First-principles data

Formula, Space group, Functional, Remark, Result, observed
Sr2CuGaO3S, "P4/nmm, #129", r2SCAN+rVV10, -, "κ_lat along the a axis at 300 K from the phonon Boltzmann equation in r2SCAN 4.03 W/mK; κph(300 K) parallel to b from the Peierls–Boltzmann equation at the r²SCAN level 4.03 W/mK; lattice contribution to the c-axis thermal conductivity at 300 K from Boltzmann transport theory at the r2SCAN level 1.71 W/mK; phonon MFP at 50% of cumulative κL at 300 K from the Boltzmann transport equation with r2SCAN 8.8 nm; isotopically pure average lattice thermal conductivity at 300 K (r2SCAN, BTE) 3.26 W/mK; 4ph scattering rate Γ_4ph normalised by the total rate for heat-carrying modes at 300 K (BTE with r2SCAN force constants) 14.6 %", -
CdSiP2 chalcopyrite, -, r2SCAN, -, "κ_lat along the a axis at 300 K from the phonon Boltzmann equation in r2SCAN 13.09 W/mK; κph(300 K) parallel to b from the Peierls–Boltzmann equation at the r²SCAN level 13.09 W/mK; lattice contribution to the c-axis thermal conductivity at 300 K from Boltzmann transport theory at the r2SCAN level 12.00 W/mK; phonon MFP at 50% of cumulative κL at 300 K from the Boltzmann transport equation with r2SCAN 390.6 nm; isotopically pure average lattice thermal conductivity at 300 K (r2SCAN, BTE) 13.06 W/mK; 4ph scattering rate Γ_4ph normalised by the total rate for heat-carrying modes at 300 K (BTE with r2SCAN force constants) 11.8 %", "thermal conductivity 13.6 W/(m K) (295 K), thermal conductivity 13.6 W/(m K) (chalcopyrite, single crystal)"
RbLiZnS2, I-4m2, r2SCAN+rVV10, -, "κ_lat along the a axis at 300 K from the phonon Boltzmann equation in r2SCAN 4.11 W/mK; κph(300 K) parallel to b from the Peierls–Boltzmann equation at the r²SCAN level 4.11 W/mK; lattice contribution to the c-axis thermal conductivity at 300 K from Boltzmann transport theory at the r2SCAN level 2.18 W/mK; phonon MFP at 50% of cumulative κL at 300 K from the Boltzmann transport equation with r2SCAN 21.2 nm; isotopically pure average lattice thermal conductivity at 300 K (r2SCAN, BTE) 3.54 W/mK; 4ph scattering rate Γ_4ph normalised by the total rate for heat-carrying modes at 300 K (BTE with r2SCAN force constants) 16.3 %", -
BaNb4O10, "P1, #1", r2SCAN, without scattering by electrons, "κ_lat along the a axis at 300 K from the phonon Boltzmann equation in r2SCAN 5.90 W/mK; κph(300 K) parallel to b from the Peierls–Boltzmann equation at the r²SCAN level 5.71 W/mK; lattice contribution to the c-axis thermal conductivity at 300 K from Boltzmann transport theory at the r2SCAN level 3.39 W/mK; isotopically pure average lattice thermal conductivity at 300 K (r2SCAN, BTE) 5.04 W/mK; lattice thermal conductivity along the most conductive direction at 300 K (BTE, r2SCAN) 7.37 W/mK", -
Ca3BN3, P4/mmm, r2SCAN, -, "κ_lat along the a axis at 300 K from the phonon Boltzmann equation in r2SCAN 13.23 W/mK; κph(300 K) parallel to b from the Peierls–Boltzmann equation at the r²SCAN level 13.23 W/mK; lattice contribution to the c-axis thermal conductivity at 300 K from Boltzmann transport theory at the r2SCAN level 5.15 W/mK; phonon MFP at 50% of cumulative κL at 300 K from the Boltzmann transport equation with r2SCAN 19.2 nm; isotopically pure average lattice thermal conductivity at 300 K (r2SCAN, BTE) 10.78 W/mK; 4ph scattering rate Γ_4ph normalised by the total rate for heat-carrying modes at 300 K (BTE with r2SCAN force constants) 17.6 %", -
Na2Mg(CO3)2, R-3, r2SCAN, -, "κ_lat along the a axis at 300 K from the phonon Boltzmann equation in r2SCAN 3.51 W/mK; κph(300 K) parallel to b from the Peierls–Boltzmann equation at the r²SCAN level 3.51 W/mK; lattice contribution to the c-axis thermal conductivity at 300 K from Boltzmann transport theory at the r2SCAN level 2.62 W/mK; phonon MFP at 50% of cumulative κL at 300 K from the Boltzmann transport equation with r2SCAN 7.1 nm; isotopically pure average lattice thermal conductivity at 300 K (r2SCAN, BTE) 3.23 W/mK; 4ph scattering rate Γ_4ph normalised by the total rate for heat-carrying modes at 300 K (BTE with r2SCAN force constants) 27.2 %", -
PtGeSe, "Pca21, #29", r2SCAN+rVV10, -, "κ_lat along the a axis at 300 K from the phonon Boltzmann equation in r2SCAN 17.54 W/mK; κph(300 K) parallel to b from the Peierls–Boltzmann equation at the r²SCAN level 14.14 W/mK; lattice contribution to the c-axis thermal conductivity at 300 K from Boltzmann transport theory at the r2SCAN level 19.24 W/mK; phonon MFP at 50% of cumulative κL at 300 K from the Boltzmann transport equation with r2SCAN 135.3 nm; isotopically pure average lattice thermal conductivity at 300 K (r2SCAN, BTE) 17.52 W/mK; 4ph scattering rate Γ_4ph normalised by the total rate for heat-carrying modes at 300 K (BTE with r2SCAN force constants) 2.0 %", -
K2Mg3SiP4, "C222, #21", r2SCAN, -, "κ_lat along the a axis at 300 K from the phonon Boltzmann equation in r2SCAN 2.50 W/mK; κph(300 K) parallel to b from the Peierls–Boltzmann equation at the r²SCAN level 0.81 W/mK; lattice contribution to the c-axis thermal conductivity at 300 K from Boltzmann transport theory at the r2SCAN level 2.50 W/mK; phonon MFP at 50% of cumulative κL at 300 K from the Boltzmann transport equation with r2SCAN 5.4 nm; isotopically pure average lattice thermal conductivity at 300 K (r2SCAN, BTE) 1.97 W/mK; 4ph scattering rate Γ_4ph normalised by the total rate for heat-carrying modes at 300 K (BTE with r2SCAN force constants) 16.8 %", -
Y4Al4O11, "P1, #1", r2SCAN, -, "κ_lat along the a axis at 300 K from the phonon Boltzmann equation in r2SCAN 9.28 W/mK; κph(300 K) parallel to b from the Peierls–Boltzmann equation at the r²SCAN level 7.57 W/mK; lattice contribution to the c-axis thermal conductivity at 300 K from Boltzmann transport theory at the r2SCAN level 10.41 W/mK; phonon MFP at 50% of cumulative κL at 300 K from the Boltzmann transport equation with r2SCAN 97.9 nm; isotopically pure average lattice thermal conductivity at 300 K (r2SCAN, BTE) 9.09 W/mK; 4ph scattering rate Γ_4ph normalised by the total rate for heat-carrying modes at 300 K (BTE with r2SCAN force constants) 2.9 %", -
In5PbSb3Te, "P1, #1", r2SCAN+rVV10, "without scattering by electrons; metallic, and in good metals electrons carry most of the heat; the lattice part leaves out scattering by electrons, so may be too high", "κ_lat along the a axis at 300 K from the phonon Boltzmann equation in r2SCAN 3.01 W/mK; κph(300 K) parallel to b from the Peierls–Boltzmann equation at the r²SCAN level 2.95 W/mK; lattice contribution to the c-axis thermal conductivity at 300 K from Boltzmann transport theory at the r2SCAN level 3.03 W/mK; isotopically pure average lattice thermal conductivity at 300 K (r2SCAN, BTE) 3.02 W/mK; lattice thermal conductivity along the most conductive direction at 300 K (BTE, r2SCAN) 3.10 W/mK", -
MnTi3Se6, "R-3, #148", r2SCAN, without scattering by electrons or spins, "κ_lat along the a axis at 300 K from the phonon Boltzmann equation in r2SCAN 3.13 W/mK; κph(300 K) parallel to b from the Peierls–Boltzmann equation at the r²SCAN level 3.13 W/mK; lattice contribution to the c-axis thermal conductivity at 300 K from Boltzmann transport theory at the r2SCAN level 1.54 W/mK; isotopically pure average lattice thermal conductivity at 300 K (r2SCAN, BTE) 2.61 W/mK; lattice thermal conductivity along the most conductive direction at 300 K (BTE, r2SCAN) 3.13 W/mK", -
Li2EuSiS4, "I-42m, #121", r2SCAN, without scattering by spins, "κ_lat along the a axis at 300 K from the phonon Boltzmann equation in r2SCAN 3.10 W/mK; κph(300 K) parallel to b from the Peierls–Boltzmann equation at the r²SCAN level 3.10 W/mK; lattice contribution to the c-axis thermal conductivity at 300 K from Boltzmann transport theory at the r2SCAN level 2.76 W/mK; isotopically pure average lattice thermal conductivity at 300 K (r2SCAN, BTE) 3.04 W/mK; lattice thermal conductivity along the most conductive direction at 300 K (BTE, r2SCAN) 3.10 W/mK", -
La3BeCrS7, "P63, #173", r2SCAN, without scattering by spins, "κ_lat along the a axis at 300 K from the phonon Boltzmann equation in r2SCAN 1.93 W/mK; κph(300 K) parallel to b from the Peierls–Boltzmann equation at the r²SCAN level 1.93 W/mK; lattice contribution to the c-axis thermal conductivity at 300 K from Boltzmann transport theory at the r2SCAN level 3.60 W/mK; isotopically pure average lattice thermal conductivity at 300 K (r2SCAN, BTE) 2.52 W/mK; lattice thermal conductivity along the most conductive direction at 300 K (BTE, r2SCAN) 3.60 W/mK", -
Zn2PN3, "Cmc21, #36", r2SCAN, -, "κ_lat along the a axis at 300 K from the phonon Boltzmann equation in r2SCAN 29.54 W/mK; κph(300 K) parallel to b from the Peierls–Boltzmann equation at the r²SCAN level 26.75 W/mK; lattice contribution to the c-axis thermal conductivity at 300 K from Boltzmann transport theory at the r2SCAN level 33.59 W/mK; phonon MFP at 50% of cumulative κL at 300 K from the Boltzmann transport equation with r2SCAN 327.9 nm; isotopically pure average lattice thermal conductivity at 300 K (r2SCAN, BTE) 31.36 W/mK; 4ph scattering rate Γ_4ph normalised by the total rate for heat-carrying modes at 300 K (BTE with r2SCAN force constants) 5.5 %", -
pyroxene NaGe2VO6, -, r2SCAN, without scattering by spins, "κ_lat along the a axis at 300 K from the phonon Boltzmann equation in r2SCAN 4.11 W/mK; κph(300 K) parallel to b from the Peierls–Boltzmann equation at the r²SCAN level 4.40 W/mK; lattice contribution to the c-axis thermal conductivity at 300 K from Boltzmann transport theory at the r2SCAN level 6.01 W/mK; isotopically pure average lattice thermal conductivity at 300 K (r2SCAN, BTE) 4.84 W/mK; lattice thermal conductivity along the most conductive direction at 300 K (BTE, r2SCAN) 6.01 W/mK", -
Y2AlTe, "Cmcm, #63", r2SCAN, "without scattering by electrons; metallic, and in good metals electrons carry most of the heat; the lattice part leaves out scattering by electrons, so may be too high", "κ_lat along the a axis at 300 K from the phonon Boltzmann equation in r2SCAN 10.57 W/mK; κph(300 K) parallel to b from the Peierls–Boltzmann equation at the r²SCAN level 4.07 W/mK; lattice contribution to the c-axis thermal conductivity at 300 K from Boltzmann transport theory at the r2SCAN level 10.62 W/mK; isotopically pure average lattice thermal conductivity at 300 K (r2SCAN, BTE) 8.55 W/mK; lattice thermal conductivity along the most conductive direction at 300 K (BTE, r2SCAN) 10.62 W/mK", -